Computed values

formula, space group, case, method, remark, result, experiment
Ni2Se3, "P21/m, monoclinic", on the lattice of Ti2Se3, HSE06, -, calculated E_g 0.0 eV, -
Ca3V2O7, "I4/mmm, tetragonal", -, r2SCAN, -, mass density 4.083 g cm⁻³; avg. NN distance r_NN 2.013 Å; length of lattice vector a 3.738 Å; lattice parameter c 19.45 Å; average nearest-neighbor distance at the 6-coordinate V site 1.888 Å, -
KMn2Br7, Cmmm, -, PBEsol, not the ground state, average volume per atom 30 Å³ per atom, -
HgZnSSe, "P63mc, hexagonal", -, r2SCAN, -, m_e* 0.07 m_0, -
Ni5PbGe, "P4/mmm, tetragonal", -, HSE06, -, lowest optical phonon frequency at Γ (imaginary shown as negative) 94.16 cm⁻¹, -
wurtzite CdTe, P63mc, -1.6% biaxial strain in the (10-10) plane, B3LYP, -, calculated E_g 1.7 eV, "CdTe (P63mc): band gap = 1.47 eV (film, UV-Vis absorption)"
Ti2VSSe5, "P3m1, trigonal", -, rev-vdW-DF2, -, electronic density of states near the Fermi level (within about 0.2 eV) 0.415 states/eV per atom; spin polarisation near the Fermi level 28.26 %; maximum local spin moment 1.084 μB, -
LaMnRuP2, F222, -, r2SCAN, -, mass density 7.026 g cm⁻³; avg. NN distance r_NN 2.421 Å; length of lattice vector a 5.649 Å; cell length b 10.58 Å; lattice parameter c 16.94 Å, -
DyMoO4, I41/amd, -, PBEsol, -, enthalpy of formation -2.6 eV atom⁻¹, -
HfZr2Zn3, "I4/mmm, tetragonal", I4/mmm order with 67% unlike pairs, r2SCAN, -, average volume per atom 18 Å³ per atom, -
Ir7Hg, "Fm-3m, cubic", -, r2SCAN, -, calculated E_g 0.0 eV, -
CaCuZn2Se4, I-42m, -, PBEsol, -, average volume per atom 24 Å³ per atom, -
Ca2CeAgS4, "P2/m, monoclinic", -, MACE-MPA-0 (machine-learned potential), -, "isotropic shear modulus μ (Hill approximation) 25.00 GPa; E_Hill 64.58 GPa; VRH Poisson's ratio 0.292; longitudinal sound speed in the polycrystalline material 4.555 km s⁻¹; speed of sound (shear waves, polycrystal) 2.470 km s⁻¹; elastic Debye temperature θ_D 288.0 K", -
Pd8Li, I4/mmm, on the lattice of Pd8Cu, PBEsol, -, B_0 178 GPa, -
Ni3CoPt4, "C2/m, monoclinic", -, PBEsol, -, electronic density of states near the Fermi level (within about 0.2 eV) 1.277 states/eV per atom; spin polarisation near the Fermi level -47.53 %; maximum local spin moment 1.925 μB, -
TlHBr2, "I4/mcm, tetragonal", +4.5% shear strain between [110] and [001], LDA, -, hole effective mass (harmonic mean over directions) 0.637 m_0, -